Simulation summary

crystal, symmetry, functional, result, measured
Ir2MoZn, #123, r2SCAN, "real part of the dielectric function at 633 nm -3.5; optical dielectric constant (imaginary part, 633 nm) 37", -
IO3Rb, #160, r2SCAN, mean atomic volume 18.7 Å3/atom, IO3Rb (Pm-3m): volume = 18.47 Å³/atom (diffraction)